Simulation summary

r2SCAN+rVV10, quasi-harmonic to first order predicts that Rb4BeP2 (space group R-3m) has a r²SCAN orientation-averaged coefficient of linear thermal expansion at 300 K of 24.2 ppm/K and a r2SCAN Grüneisen parameter γ at 300 K of 1.18.
r2SCAN, quasi-harmonic to first order predicts that TaOsAl (space group P4/nmm) has a r²SCAN orientation-averaged coefficient of linear thermal expansion at 300 K of 6.3 ppm/K, a r²SCAN mean coefficient of linear thermal expansion (CLTE) between 300 and 1000 K of 6.7 ppm/K, a r2SCAN Grüneisen parameter γ at 300 K of 1.79 and an α_V B_T (300 K, r²SCAN) of 4.45 MPa/K.
r2SCAN, quasi-harmonic to first order gives ZnV2O6 (space group P-1) a r²SCAN orientation-averaged coefficient of linear thermal expansion at 300 K of 12.0 ppm/K, a r²SCAN mean coefficient of linear thermal expansion (CLTE) between 300 and 1000 K of 13.3 ppm/K, a r2SCAN Grüneisen parameter γ at 300 K of 1.12 and an α_V B_T (300 K, r²SCAN) of 3.03 MPa/K.
r2SCAN, quasi-harmonic to first order predicts that MgRuB (space group Fddd) has a r²SCAN orientation-averaged coefficient of linear thermal expansion at 300 K of 6.8 ppm/K, a r²SCAN mean coefficient of linear thermal expansion (CLTE) between 300 and 1000 K of 8.1 ppm/K, a r2SCAN Grüneisen parameter γ at 300 K of 1.30 and an α_V B_T (300 K, r²SCAN) of 3.35 MPa/K.
r2SCAN, quasi-harmonic to first order predicts that B-V₂O₅ has a r²SCAN orientation-averaged coefficient of linear thermal expansion at 300 K of 8.3 ppm/K, a r²SCAN mean coefficient of linear thermal expansion (CLTE) between 300 and 1000 K of 9.5 ppm/K, a r2SCAN Grüneisen parameter γ at 300 K of 1.03 and an α_V B_T (300 K, r²SCAN) of 2.95 MPa/K. Measurements on V2O5 (Pmmn) find a linear thermal expansion coefficient of 17.2 10⁻⁶/K (303 to 902 K, X-ray powder diffraction).
r2SCAN, quasi-harmonic to first order gives La4PdTl12 (space group Im-3m) a r²SCAN orientation-averaged coefficient of linear thermal expansion at 300 K of 20.2 ppm/K, a r2SCAN Grüneisen parameter γ at 300 K of 2.17 and an α_V B_T (300 K, r²SCAN) of 3.23 MPa/K.
r2SCAN, quasi-harmonic to first order predicts that Ca₄TiGe₃N₈ (space group P-4) has a r²SCAN orientation-averaged coefficient of linear thermal expansion at 300 K of 5.9 ppm/K, a r²SCAN mean coefficient of linear thermal expansion (CLTE) between 300 and 1000 K of 7.3 ppm/K, a r2SCAN Grüneisen parameter γ at 300 K of 0.80, an α_V B_T (300 K, r²SCAN) of 1.82 MPa/K, a linear thermal expansion coefficient along the a axis at 300 K (r2SCAN) of 2.4 ppm/K and a coefficient of thermal expansion α_b in the b direction at 300 K calculated with r2SCAN of 2.4 ppm/K.
r2SCAN, quasi-harmonic to first order predicts that LuNiCd5 (space group Cmcm) has a r²SCAN orientation-averaged coefficient of linear thermal expansion at 300 K of 20.2 ppm/K, a r2SCAN Grüneisen parameter γ at 300 K of 2.12 and an α_V B_T (300 K, r²SCAN) of 4.30 MPa/K.
r2SCAN, quasi-harmonic to first order gives L12 TiPt₃ a r²SCAN orientation-averaged coefficient of linear thermal expansion at 300 K of 9.3 ppm/K, a r²SCAN mean coefficient of linear thermal expansion (CLTE) between 300 and 1000 K of 9.6 ppm/K, a r2SCAN Grüneisen parameter γ at 300 K of 2.68 and an α_V B_T (300 K, r²SCAN) of 7.14 MPa/K.
r2SCAN, quasi-harmonic to first order predicts that Nb₅Co₃B₁₀ (space group C2/m) has a r²SCAN orientation-averaged coefficient of linear thermal expansion at 300 K of 5.7 ppm/K, a r²SCAN mean coefficient of linear thermal expansion (CLTE) between 300 and 1000 K of 7.3 ppm/K, a r2SCAN Grüneisen parameter γ at 300 K of 1.61 and an α_V B_T (300 K, r²SCAN) of 4.92 MPa/K.
r2SCAN, quasi-harmonic to first order gives K3Lu(BO3)2 (space group Pnma) a r²SCAN orientation-averaged coefficient of linear thermal expansion at 300 K of 17.4 ppm/K, a r2SCAN Grüneisen parameter γ at 300 K of 1.56, an α_V B_T (300 K, r²SCAN) of 3.28 MPa/K, a linear thermal expansion coefficient along the a axis at 300 K (r2SCAN) of 28.3 ppm/K, a coefficient of thermal expansion α_b in the b direction at 300 K calculated with r2SCAN of -2.6 ppm/K and a r²SCAN linear thermal expansion coefficient α_c at 300 K of 26.5 ppm/K.
r2SCAN, quasi-harmonic to first order predicts that zinc-blende GeSi (space group F-43m) has a r²SCAN orientation-averaged coefficient of linear thermal expansion at 300 K of 4.5 ppm/K, a r²SCAN mean coefficient of linear thermal expansion (CLTE) between 300 and 1000 K of 5.4 ppm/K and a r2SCAN Grüneisen parameter γ at 300 K of 0.68.
r2SCAN, quasi-harmonic to first order predicts that ThGeO4 (space group I41/amd) has a r²SCAN orientation-averaged coefficient of linear thermal expansion at 300 K of 2.4 ppm/K, a r²SCAN mean coefficient of linear thermal expansion (CLTE) between 300 and 1000 K of 3.3 ppm/K and a r2SCAN Grüneisen parameter γ at 300 K of 0.54. Experimentally, it has a linear thermal expansion coefficient of 5 10⁻⁶/K (β, zircon, along c, 293 to 1293 K).
r2SCAN, quasi-harmonic to first order predicts that Li₃Br₂Cl (space group P-3m1) has a r²SCAN orientation-averaged coefficient of linear thermal expansion at 300 K of 54.8 ppm/K and a r2SCAN Grüneisen parameter γ at 300 K of 2.30.
r2SCAN, quasi-harmonic to first order gives BaCu2SeS (space group I4mm) a r²SCAN orientation-averaged coefficient of linear thermal expansion at 300 K of 24.9 ppm/K, a r2SCAN Grüneisen parameter γ at 300 K of 2.47 and an α_V B_T (300 K, r²SCAN) of 4.83 MPa/K.
r2SCAN, quasi-harmonic to first order predicts that Ni₂Si₃P₅ (space group Imm2) has a r²SCAN orientation-averaged coefficient of linear thermal expansion at 300 K of 4.7 ppm/K, a r²SCAN mean coefficient of linear thermal expansion (CLTE) between 300 and 1000 K of 6.4 ppm/K, a r2SCAN Grüneisen parameter γ at 300 K of 0.75 and an α_V B_T (300 K, r²SCAN) of 1.52 MPa/K.
r2SCAN, quasi-harmonic to first order gives DyGa₂ (space group P6/mmm) a r²SCAN orientation-averaged coefficient of linear thermal expansion at 300 K of 12.7 ppm/K, a r²SCAN mean coefficient of linear thermal expansion (CLTE) between 300 and 1000 K of 13.1 ppm/K, a r2SCAN Grüneisen parameter γ at 300 K of 1.57 and an α_V B_T (300 K, r²SCAN) of 3.05 MPa/K.